Calculated properties

non-SCC DFTB (tight binding) predicts that coesite (SiO2) (space group C2/c) has a volume of 11 Å³ per atom. When it is measured, the volume is 11.45 Å³/atom (diffraction).

DFT (PBEsol) gives ordered KMgAs₀.₅P₀.₅ (space group P4mm, No. 99) (m/n superlattice, m = 1, n = 1) a mean electronic relative permittivity of 6.504, a mean lattice thermal conductivity at 300 K of 3.594 W/(m K), a lattice thermal conductivity across the c axis at 300 K of 4.577 W/(m K), a lattice thermal conductivity along the c axis at 300 K of 1.626 W/(m K), a mean lattice thermal conductivity at 300 K with a single isotope of each element of 3.642 W/(m K) and a long-wavelength refractive index (mean over directions) of 2.550.

HSE06 hybrid DFT predicts that Ca2P2O7 (space group C2/m) has a density of 2.920 g/cm³, a mean distance to the nearest neighbour of 1.669 Å, a lattice constant a of 6.876 Å, a lattice constant b of 9.156 Å, a lattice constant c of 4.674 Å and a β of the conventional cell of 100.8 °. In the lab, Ca2P2O7 (phase not stated) shows a density of 3.09 g/cm³ (288 to 298 K).

HSE06 hybrid DFT gives N₆Sr (space group Fddd, No. 70) (5 GPa) (remark: without LO-TO splitting) a highest zone-center phonon of 2260 cm⁻¹.

r2SCAN+D3(BJ) gives Br₂HIn (space group P6₃/mmc, No. 194) a lowest optical phonon at the zone centre (negative if imaginary) of 14.88 cm⁻¹.

DFT (PBEsol) predicts that CsCl-type MnRh has a magnetic moment of 2.0 μB per atom.

r2SCAN+rVV10 gives AgAu₂CoIn₂ (space group P-4m2, No. 115) (remark: not the ground state) a formation energy of 0.1 eV per atom.

PET-OMat-S (machine-learned potential) predicts that Y3LuZr2P6 (space group Amm2) has a volume of 21 Å³ per atom.

AM05 gives AlHf₄Pd (space group I422, No. 97) a density of states within about 0.2 eV of the Fermi level of 1.020 states/eV per atom.

r2SCAN+rVV10 gives Br₆F₃LuY₂ (space group C2/m, No. 12) an electron effective mass of 0.71 electron masses.

HSE06 hybrid DFT predicts that Al₂O₃ (space group R3m, No. 160) (biaxial ε∥ = +3%, (0001) plane) has a calculated smallest direct gap of 5.472 eV. Experiment gives unstrained Al2O3 (sapphire, R-3c) a band gap of 9.25 eV.

r2SCAN+D3(BJ) predicts that HfPtS₄ (space group P-3m1, No. 164) (biaxial ε∥ = +2%, (0001) plane) (remark: without LO-TO splitting) has a highest zone-center phonon of 333 cm⁻¹.